Simulation summary

Formula; Space group; Case; Theory; Result; observed
Rh7Zn; Fm-3m; -; PBEsol; "crystal density 12.12 g/cm³; mean nearest-neighbour (NN) spacing 2.670 Å; cell length a 7.552 Å; mean bond length between the Zn site and its 12 nearest neighbours 2.670 Å"; -
Sr3Sc2O6; I4/mmm; -; SG4; electron effective mass m* 1.30 m_0; -
CdZnSr4Ge4O2S12; P-4; -; MACE-MPA-0 (machine-learned potential); compression modulus 40 GPa; -
skippenite (Bi2Se2Te); -; +1.5% biaxial strain in the (11-20) plane; r2SCAN+D3(BJ); volume per atom 32 Å3/atom; unstrained Bi2Se2Te (R-3m): volume 29.43 Å³/atom (diffraction)